Li3Lu3C2Cl4 (space group P-3m1) was studied in r2SCAN, where its modulus of rigidity equals 43.3 GPa and its E equals 105 GPa.
Heusler YPd₂Pb (space group Fm3̄m, #225) was studied in r2SCAN, where its modulus of rigidity equals 24 GPa and its E equals 66 GPa.
Within r2SCAN+U, tetragonal Ca₃Mn₂Si₃O₁₂ (space group I4₁/a, #88) is found to have a modulus of rigidity of 64 GPa and an E of 167 GPa.
cubic GdRh₂Pb (space group Fm3̄m, #225) was studied in r2SCAN, where its modulus of rigidity equals 40 GPa and its E equals 108 GPa.
CeHf3N5 (space group Cmcm) was studied in PBE, where its modulus of rigidity equals 129 GPa and its E equals 319 GPa.
orthorhombic Y₂NiPt (space group Pmc2₁, #26) was studied in r2SCAN, where its modulus of rigidity equals 26 GPa and its E equals 72 GPa.
As measured, MoN (P63mc) has a shear modulus of 190 GPa (ultrasonic sound velocities). δ3-MoN was studied in r2SCAN, where its modulus of rigidity equals 209 GPa and its E equals 521 GPa.
Lu3HfN4 (space group Pm-3m) was studied in r2SCAN, where its modulus of rigidity equals 170 GPa and its E equals 402 GPa.
cubic Y₅Mg₃ (space group Im3̄m, #229) was studied in PBE, where its modulus of rigidity equals 11 GPa and its E equals 29 GPa.
hexagonal In₂Bi (space group P6₃/mmc, #194) was studied in r2SCAN, where its modulus of rigidity equals 6 GPa and its E equals 17 GPa.
monoclinic KAu₂I₃ (space group C2/m, #12) was studied in r2SCAN+rVV10, where its modulus of rigidity equals 3 GPa and its E equals 10 GPa.
Within r2SCAN, tetragonal Ba₂MgF₆ (space group I4/mmm, #139) is found to have a modulus of rigidity of 37 GPa and an E of 94 GPa.
Within r2SCAN, tetragonal CsNaV₂O₆ (space group I4/mmm, #139) is found to have a modulus of rigidity of 12.5 GPa and an E of 33 GPa.
Within PBE, cubic Be₅B₇ (space group P4̄3m, #215) is found to have a modulus of rigidity of 196 GPa and an E of 442 GPa.
Within PBE, cubic RuP₃ (space group Im3̄, #204) is found to have a modulus of rigidity of 61 GPa and an E of 161 GPa.
Th3Sn (space group Pm-3m) was studied in r2SCAN, where its modulus of rigidity equals 35 GPa and its E equals 89 GPa.
shandite-type Rh₃In₂S₂ was studied in r2SCAN, where its modulus of rigidity equals 56 GPa and its E equals 144 GPa.
hexagonal WRe₃N (space group P6₃mc, #186) was studied in r2SCAN, where its modulus of rigidity equals 177 GPa and its E equals 461 GPa.
Within r2SCAN, monoclinic Cu₂ScSnSe₄ (space group Pm, #6) (ISPIN = 1) is found to have a modulus of rigidity of 26 GPa and an E of 69 GPa.
hexagonal Li₂Zr₃Ge₃ (space group P6₃/mcm, #193) (ISPIN = 1) was studied in r2SCAN, where its modulus of rigidity equals 52 GPa and its E equals 130 GPa.
monoclinic Hf₂NiP (space group P2₁/m, #11) was studied in r2SCAN, where its modulus of rigidity equals 104 GPa and its E equals 260 GPa.
As measured, SiC (phase not stated) has a shear modulus of 169 GPa (296 K, listed among synthetic fibers). As measured, SiC (α, P63mc) has a Young's modulus of 410 GPa (ceramic, sintered). 27R-SiC (space group R3m, #160) was studied in r2SCAN, where its modulus of rigidity equals 202 GPa and its E equals 468 GPa.
Within r2SCAN, Co3NiB4 (space group Pm) is found to have a modulus of rigidity of 150.3 GPa and an E of 389 GPa.
Within r2SCAN, rhombohedral CaMgO₂ (space group R3̄m, #166) is found to have a modulus of rigidity of 90 GPa and an E of 221 GPa.
Within PBE, LaCoSn (space group Pnma) is found to have a modulus of rigidity of 35 GPa and an E of 89 GPa.
half-Heusler ZrNiBi was studied in r2SCAN, where its modulus of rigidity equals 44 GPa and its E equals 116 GPa.
Within r2SCAN, Sc2Ga3 (space group Fdd2) is found to have a modulus of rigidity of 53 GPa and an E of 132 GPa.
orthorhombic KNaTe (space group Pnma, #62) was studied in PBE, where its modulus of rigidity equals 10.3 GPa and its E equals 26 GPa.
Within r2SCAN, orthorhombic CaLu₄Au₅ (space group Cmcm, #63) is found to have a modulus of rigidity of 25 GPa and an E of 69 GPa.
hexagonal VMo₂N₃ (space group P6̄m2, #187) was studied in r2SCAN, where its modulus of rigidity equals 258 GPa and its E equals 628 GPa.
tetragonal Ti₅SiTe₂ (space group I4/mcm, #140) was studied in r2SCAN, where its modulus of rigidity equals 63 GPa and its E equals 163 GPa.
Within r2SCAN, hexagonal MoRuP (space group P6̄2m, #189) is found to have a modulus of rigidity of 121 GPa and an E of 315 GPa.